Calculated properties

GGA-PBE gives tetragonal GeBiSbSe4 (space group I-4m2) a formation energy of -0.17 eV/atom.
MACE-MPA-0 (machine-learned potential) gives Sn2GeS3 (space group P-3m1) a lowest optical phonon at the zone centre (negative if imaginary) of -52.24 cm⁻¹.
GGA-PBE predicts that orthorhombic Fe7Co (space group Cmmm) ([010], [001] shear strain component = +1.2%) has a mean distance to the nearest neighbour of 2.457 Å, a shortest distance from Co to its first shell of neighbours of 2.451 Å and a longest distance from Co to its first shell of neighbours of 2.464 Å.
GGA-PBEsol predicts that monoclinic LiAgF4 (space group P21/c) (+4.5% uniaxial deformation along [100], cell otherwise fixed) has a mean distance to the nearest neighbour of 1.915 Å, a shortest distance from Ag to its first shell of neighbours of 1.914 Å and a longest distance from Ag to its first shell of neighbours of 1.930 Å.
GGA-PBEsol gives GdPd (space group Cmcm) (-1.5% uniaxial strain along [010]) a volume of 22.0 Å³/atom. As measured, unstrained GdPd (Cmcm) has a volume of 22.41 Å³/atom (diffraction).
AM05 gives ZrMoN2 (space group P4/mmm) a volume of 10.9 Å³/atom.
TPSS gives In5AlP6 (space group Immm) (remark: doubtful: it includes the strain energy of another functional's geometry) a formation energy of 0.17 eV/atom.
rev-vdW-DF2 predicts that trigonal ordered HfS0.5Se1.5 (space group P3m1) has an electron effective mass of 0.48 m_e.
HSE06 hybrid DFT gives a freestanding sheet of ZrSnS2Se2 an electron affinity of 6.15 eV.
GGA-PBE gives orthorhombic MnFe2Pt2Ni7 (space group Pmm2) a magnetic moment of 1.23 μB/atom.
PET-MAD-S 1.6 (machine-learned potential) predicts that rhombohedral Ta3V3GaGe (space group R3) has a volume of 15.3 Å³/atom.
GGA-PBE predicts that orthorhombic VMnB (space group Fmmm) has a magnetic moment of 0.15 μB/atom.